DFT results

MnPdF6 (R-3)
functional: r2SCAN+U
average volume per atom: 12.6 Å3/atom

Sc2MoCo3Sb3 (P3m1)
functional: DFT (PBE)
theoretical density: 7.41 g/cm3
formation energy with respect to competing phases: -29 meV per atom
E_coh: 4.69 eV atom⁻¹
density of states at the Fermi level: 0.20 per eV per atom

Li6TiI8 (Fm-3m)
functional: DFT (r2SCAN)
average volume per atom: 29.0 Å3/atom

CsSnF5 (P4/mmm)
functional: PBE0
theoretical smallest valence-to-conduction band separation at the same k-point: 7.91 eV
theoretical density: 3.80 g/cm3
formation energy with respect to competing phases: -40 meV per atom

NaLaTiO4 (Ama2)
functional: DFT (r2SCAN)
enthalpy of formation: -3.18 eV atom⁻¹

KAlH4 (I41/a)
functional: evGW0 from PBE
minimum direct band gap (evGW0): 8.26 eV

SrPtSi (P213)
functional: DFT (PBE)
theoretical density: 7.36 g/cm3
formation energy with respect to competing phases: -215 meV per atom
E_coh: 4.89 eV atom⁻¹
density of states at the Fermi level: 0.19 per eV per atom

LiNbN2 (P-3m1)
functional: DFT (r2SCAN)
theoretical density: 4.75 g/cm3
formation energy with respect to competing phases: 226 meV per atom
E_coh: 5.31 eV atom⁻¹

CsSnBr3 (P21/c)
functional: r2SCAN+rVV10
average volume per atom: 37.9 Å3/atom

LaMg3 (Fm-3m)
functional: DFT (r2SCAN)
average volume per atom: 26.3 Å3/atom
experiment: volume = 26.16 Å³/atom (diffraction)

ZnGa2GeN4 (I-4)
functional: PBEsol, at 300 K with vibrations
atomic volume at room temperature with phonon contributions (PBEsol): 11.42 Å3/atom

AgCuFeF6 (C2)
functional: DFT (r2SCAN)
site magnetic moment (max.): 3.94 μ_B
saturation magnetisation μ_0M_s: 0.38 T